We ran r2SCAN on YSc5Fe10Be2 (Imm2) and found that its crystallographic density Dx is 5.61 g/cm^3, its decomposition energy (negative if stable) is 75 meV per atom, its E_coh is 4.45 eV per atom and its density of states at the Fermi level is 0.54 per eV per atom. When MnFeNi2B2 (P-42m, no. 111) (double counting: fixed, bands: r2scan, kelvin: 600) is calculated with r2SCAN+DMFT at 600 K with a fixed double counting, paramagnetic, the DMFT spectral gap in the paramagnetic state is 0.0 eV, the largest long-lived local moment along one axis in paramagnetic DMFT is 0.55 μB and the largest instantaneous local magnetic moment along one axis from DMFT is 1.98 μB. We ran r2SCAN+rVV10 on Cr2SnTe5 (R-3m) and found that its magnetic moment is 0.00 μB/atom. We ran r2SCAN on Zn2InO4 (P-1) and found that its volume is 13.0 A^3/atom. We ran r2SCAN+U on CoRuO4 (I41md) (remark: not an altermagnet) and found that its spin polarisation of the current along its most favourable direction is 0.00 %, its maximum altermagnetic splitting ΔE_max is 0.00 eV and its average altermagnetic spin splitting is 0.000 eV. Measurements on ZrO2 (amorphous) find a mean surface energy of 0.5 J/m² (surface in air, drop solution calorimetry). We ran r2SCAN on the (110) surface of polar orthorhombic zirconium(IV) oxide and found that its surface energy γ is 1.63 J/m². We ran r2SCAN on the (0001) surface of FeNi7 (P-6m2, no. 187) and found that its surface energy γ is 2.07 J/m². Experimentally, NiFe2O4 (Fd-3m) has a bulk modulus of 187.7 GPa (polycrystal, 298 K, adiabatic). When diiron nickel tetraoxide (NiFe2O4) (C2/m, no. 12) is calculated with r2SCAN+U, the K0 is 192 GPa. When Y5C3P (C2/m, no. 12) is calculated with r2SCAN (remark: the magnetic order is undecided), the maximum local magnetic moment is 0.11 μB, the spontaneous magnetization is 0.06 T and the absolute value of the spin polarization at EF is 12 %. We ran PBEsol on Fe4CoBe20Al5 (I-4, no. 82) and found that its K0 is 157 GPa. We ran r2SCAN on FeAl2Si2 (C2/m, no. 12) and found that its K0 is 121 GPa. In the lab, KClO3 (P21/m) shows a volume of 17.05 Å³/atom (diffraction). When KClO3 (P-4m2) is calculated with r2SCAN, the volume is 17.9 A^3/atom.